{"formula": "NbCu5", "sg": "F-43m", "xc": "GGA-PBEsol", "incompressibility [GPa]": 180}
{"formula": "Ti2S", "sg": "P63/mmc", "experiment": "Ti2S (Pnnm): volume 14.72 Å³/atom (diffraction)", "xc": "r²SCAN", "cell volume per atom [Å³ per atom]": 16.1}